| Formula | Space group | System | Theory | Result | lab value |
|---|---|---|---|---|---|
| tetragonal CoMn4O4(PO4) | I-4m2 | - | DFT (r2SCAN) | net magnetic moment μ 1.1 μB/atom | - |
| antifluorite sodium sulfide | - | - | r²SCANh | volume per atom 23 A^3/atom | volume = 23.39 Å³/atom (diffraction) |
| monoclinic FeCl2·2H2O | C2/m | - | r²SCAN+U+rVV10 | volume per atom 12 A^3/atom | volume = 12.06 Å³/atom (diffraction) |
| monoclinic KCr5Te8 | C2/m | - | DFT (r2SCAN) | mass density 5.67 g/cm3; signed distance to the hull of all other phases (positive above) -4 meV per atom; cohesive energy per atom 3.17 eV/atom; electronic DOS g(EF) 0.20 per eV per atom | - |
| monoclinic CsSc(SH)4 | C2/m | - | r²SCAN+rVV10 | volume per atom 19 A^3/atom | - |
| Li2FeSiO4 | P21/c | - | r²SCAN+U | volume per atom 10 A^3/atom | Li2FeSiO4 (Pmn21): volume = 10.44 Å³/atom (diffraction) |
| monoclinic ferric oxide (Fe2O3) | C2/c | transition: Curie | r²SCAN+U fit to orders | MFA Curie temperature from a fit to different magnetic orderings 1136 K; Curie–Weiss temperature ΘCW from exchange parameters fitted to magnetic orderings -1171 K; magnon bandwidth from energy mapping 167 meV; spin wave stiffness coefficient from exchange constants fitted to spin configurations 870 meV Å² | Fe2O3 (hematite, R-3c): Curie-Weiss temperature = -2940 K |
| cubic NaTl3Cl4 | I-43m | - | r²SCAN+rVV10 | shear modulus μ 3 GPa; Young's modulus E 9 GPa | - |
| hexagonal cesium chromium tribromide (CsCrBr3) | P6_3/mmc | - | r²SCAN+rVV10 | max. atomic moment 3.62 μ_B; μ_0M_s 0.00 T; absolute spin polarisation at the Fermi level 0.0 %; FM stabilisation energy against the most favourable competing order -8 meV per magnetic atom | - |
| ScAuGe | P63/mmc | - | DFT (PBE) | net magnetic moment μ 0.0 μB/atom | - |
| triclinic Li3Ti3Cl14 | P1 | - | r²SCAN+rVV10 | computed energy gap 0.4 eV | - |
| tetragonal LiTaN2 | I4_1/amd | - | DFT (PBE) | mass density 8.79 g/cm3; signed distance to the hull of all other phases (positive above) -59 meV per atom; cohesive energy per atom 6.15 eV/atom | - |